## LaGa2 (space group No. 227)
PBEsol results
theoretical energy gap: 0.0 eV
expt.: LaGa2 (P6/mmm): band gap = 0 eV (a metal, no gap)

## HfSSe (space group No. 186), +1.5% uniaxial strain along [1-100]
LDA results
theoretical energy gap: 0.4 eV

## CsInMo2O8 (space group No. 164), +2.4% uniaxial strain along [11-20]
MS1 results
theoretical energy gap: 4.6 eV

## C28H24N2O4S4 (space group P-1), at 1 GPa
HSE06+D3(BJ) results
remark: doubtful: the cell isn't fully relaxed
theoretical energy gap: 1.7 eV

## C8H10 (space group Pbca), -4.5% biaxial strain in the (100) plane
LDA results
theoretical energy gap: 5.1 eV

## CoPt7 (space group No. 225)
HISS results
theoretical energy gap: 0.0 eV

## Ni3Al (space group No. 65)
LDA results
theoretical energy gap: 0.0 eV
expt.: Ni3Al (Cu3Au type, Pm-3m): band gap = 0 eV (a metal, no gap)

## AgBiS (space group No. 1)
r2SCAN results
theoretical energy gap: 0.0 eV

## Fe6GeO8 (space group No. 225), at 6 GPa
HSE06 results
theoretical energy gap: 2.7 eV

## C8H32N4O16P4 (space group No. 82)
optB86b-vdW results
theoretical energy gap: 5.6 eV

## Pb3SnBeTe5 (space group No. 160)
HSE06 results
theoretical energy gap: 0.0 eV

## Ti2CrCN2 (space group No. 42), at 8 GPa
HSE06 results
theoretical energy gap: 0.0 eV

## C5H10N10O2 (space group No. 2)
HISS results
theoretical energy gap: 5.1 eV

## NiCo6In (space group No. 123), on the lattice of NiCo6Al
LDA results
theoretical energy gap: 0.0 eV

## CsAlAsH (space group No. 156), +0.8% biaxial strain in the (0001) plane
DD-r²SCANH results
theoretical energy gap: 3.1 eV

## In3Al2N2P3 (space group No. 160), -2% biaxial strain in the (0001) plane
HSE06 results
theoretical energy gap: 0.0 eV

## Cu4Zn3 (space group Immm)
HSE06 results
theoretical energy gap: 0.0 eV

## CrSBr (space group C2/m)
TPSSh results
theoretical energy gap: 1.8 eV
expt.: CrSBr (FeOCl-type layered, Pmmn): band gap = 1.54 eV (scanning tunnelling spectroscopy)

## C16H12N8O2 (space group P-1)
r2SCAN results
theoretical energy gap: 2.2 eV

## MgPtNiIn (space group No. 216), at 6 GPa
WC+SOC results
theoretical energy gap: 0.0 eV

## Ga5AlN3P3 (space group No. 156), on the lattice of Ga5AlN3As3
PBEsol+D3 results
theoretical energy gap: 0.0 eV

## HfPtS3Te (space group No. 156), on the lattice of HfSnS3Te
r2SCAN results
theoretical energy gap: 0.7 eV

## LiNbO3-type MgTiO3 (space group No. 161), +2.25% uniaxial strain along [1-100]
DD-RSH-CAM results
theoretical energy gap: 6.6 eV
expt.: unstrained MgTiO3 (geikielite, R-3): band gap = 3.7 eV

## PdCo4Ag (space group F-43m)
MS-B86bl results
theoretical energy gap: 0.0 eV

## SrVF6 (space group R-3m)
ωB97X results
theoretical energy gap: 8.9 eV

## CaGe2O5 (space group P-1)
LDA results
theoretical energy gap: 2.6 eV

## Be2Zn2STe3 (space group No. 160), +2.25% shear strain between [11-20] and [0001]
revM11 results
theoretical energy gap: 6.8 eV

## Co7Al (space group No. 225), +1.6% biaxial strain in the (001) plane
PBEsol results
theoretical energy gap: 0.0 eV

## CoNi4Al5 (space group No. 156), at 4 GPa
HSE06 results
theoretical energy gap: 0.0 eV

## Fe4AlSi3 (space group P4/mmm)
MS-PBEl results
theoretical energy gap: 0.0 eV

## WCl6 (space group No. 148), +6.75% shear strain between [1-100] and [11-20]
rev-vdW-DF2 results
theoretical energy gap: 1.5 eV

## MoCo (space group No. 221)
PBEsol results
remark: not the ground state
theoretical energy gap: 0.0 eV